HISS run on NaAsSe₂ [Pbca, #61], geometry from r2SCAN plus rVV10 nonlocal correlation finished: calculated least direct gap = 1.81 eV [measured: NaAsSe2 (Pc): band gap = 1.75 eV (powder, optical absorption edge)]
B3LYP run on rock-salt CrN [Fm-3m] finished: calculated least direct gap = 2.12 eV
PBE0 run on galaxite (manganese(II) aluminate) finished: calculated least direct gap = 5.35 eV
PBE0 run on La₃CuO₂S₃ [Pnma, #62], single point on the r2SCAN geometry finished: calculated least direct gap = 2.53 eV